First-principles data

At the PBE level, K3SbS3 (P63) shows an atomic volume of 35 Å3/atom. At the HSE06 level, PdCsF3 (R-3m) shows an atomic volume of 18 Å3/atom. According to PBE, HgAs (Cmce) (no spin) has an atomic volume of 32 Å3/atom. At the r²SCAN+rVV10 level, NaScTeSe (P3m1) shows an atomic volume of 26 Å3/atom. According to r2SCAN, CsSiCl3 (R3m) has an atomic volume of 33 Å3/atom. At the r2SCAN level, InAu2Y2 (P4/mbm) shows an atomic volume of 23 Å3/atom. At the r²SCAN+rVV10 level, MgMnTe2 (Pna21) shows an atomic volume of 32 Å3/atom. At the PBE level, Mg2EuSb2 (P-3m1) shows an atomic volume of 30 Å3/atom. In the lab, it shows a volume of 29.49 Å³/atom (diffraction). At the r2SCAN level, CoAs (Pnma) shows an atomic volume of 13 Å3/atom. As measured, it has a volume of 13.52 Å³/atom (diffraction). According to r2SCAN, Pt2MnTi3Si3 (Amm2) has an atomic volume of 14 Å3/atom. According to r2SCAN, TiNiGa (P-62m) has an atomic volume of 14 Å3/atom. Measurements on it find a volume of 14.08 Å³/atom (diffraction). At the r²SCAN0 level, CsB2F7 (P21/m) shows an atomic volume of 17 Å3/atom. At the r2SCAN level, TmAg4Zn (Cmc21) shows an atomic volume of 18 Å3/atom. At the r²SCAN+U level, FeMnF6 (P2/c) shows an atomic volume of 13 Å3/atom. At the r²SCAN+U level, FeBa3O5 (Ibam) shows an atomic volume of 17 Å3/atom. At the r2SCAN level, ReMgO3 (R-3) shows an atomic volume of 10 Å3/atom. At the r2SCAN level, NiCNCl (Cmce) shows an atomic volume of 16 Å3/atom. According to r2SCAN, Th2Na3CsF12 (P3) has an atomic volume of 16 Å3/atom. According to r2SCAN, Fe4Th3Si4 (I4/mmm) (no spin) has an atomic volume of 17 Å3/atom. According to r²SCAN+U, FeV2SbO8 (P1) has an atomic volume of 10 Å3/atom. At the r2SCAN level, ReFeCa2O6 (P21/c) shows an atomic volume of 11 Å3/atom. At the r²SCAN+U level, VTiLiO4 (Pmn21) shows an atomic volume of 10 Å3/atom. At the r2SCAN level, Be2CaN2 (I4/mcm) shows an atomic volume of 11 Å3/atom. At the PBE level, LaSb2 (Cmce) shows an atomic volume of 31 Å3/atom. According to r2SCAN, Dy4MgBi5 (R-3m) has an atomic volume of 31 Å3/atom. At the PBE0 level, Na2BeC2O6 (C2) shows an atomic volume of 13 Å3/atom. According to r²SCAN+U, FeF3 (C2221) has an atomic volume of 15 Å3/atom. As measured, FeF3 (R-3c) has a volume of 12.98 Å³/atom (diffraction). At the r2SCAN level, NaO2 (Immm) shows an atomic volume of 13 Å3/atom. Measurements on NaO2 (Pnnm) find a volume of 13.53 Å³/atom (diffraction). According to r²SCAN+rVV10, cubic antiperovskite Ca3SbN has an atomic volume of 23 Å3/atom. In experiments on Ca3SbN (Pm-3m), the volume is 22.87 Å³/atom (diffraction). At the r²SCAN+U level, Sn2FeFrO6 (P-31m) shows an atomic volume of 19 Å3/atom. At the r2SCAN level, BiBF6 (P4/nmm) shows an atomic volume of 15 Å3/atom. According to r2SCAN, LiCu3Be2 (C2221) (no spin) has an atomic volume of 11 Å3/atom.